Simulation summary

- CaLu2O4 (space group Cmcm): r²SCAN V/N 13.3 Å³/atom; vs experiment: CaLu2O4 (Pnma): volume 13.29 Å³/atom (diffraction)
- La2Pt3Si (space group R-3m): r²SCAN V/N 19.5 Å³/atom
- ScNi₃Ga₂ (space group C2/m, no. 12), ISPIN = 1: r²SCAN V/N 13.4 Å³/atom
- Ti4AgZn (space group P4/mmm): r²SCAN V/N 16.6 Å³/atom
- ScNiSi (space group Pnma, no. 62): r²SCAN V/N 14.7 Å³/atom; vs experiment: volume 14.81 Å³/atom (diffraction)
- NbMo₂O₈ (space group C2/m, no. 12): r2SCAN+rVV10 V/N 15.2 Å³/atom
- HgNi₂Se₃ (space group P3̄m1, no. 164): r2SCAN+rVV10 V/N 18.6 Å³/atom
- PuPb3 (space group Pm-3m): r²SCAN V/N 28.8 Å³/atom; vs experiment: volume 27.79 Å³/atom (diffraction)
- AgHg₂GaTe₄ (space group I4̄2m, no. 121): r²SCAN V/N 33.0 Å³/atom
- CuGePSe (space group R3m, no. 160): r²SCAN V/N 20.3 Å³/atom
- CaCuSi₂ (space group P2₁/m, no. 11): r²SCAN V/N 17.6 Å³/atom
- Zn₁₁SnW₁₂O₄₈ (space group C2, no. 5): r2SCANh V/N 11.1 Å³/atom
- ordered Hf₀.₂Zr₀.₈N (space group I4/m, no. 87): r²SCAN V/N 12.0 Å³/atom
- Pt₂Bi₃Se (space group P3̄m1, no. 164): r2SCAN+rVV10 V/N 25.3 Å³/atom
- WTeO₆ (space group P2₁/c, no. 14): r2SCAN+rVV10 V/N 12.0 Å³/atom
- cubic strontium zirconate (space group Pm3̄m, no. 221): r²SCAN V/N 14.3 Å³/atom; vs experiment: SrZrO3 (Pnma): volume 13.79 Å³/atom (diffraction)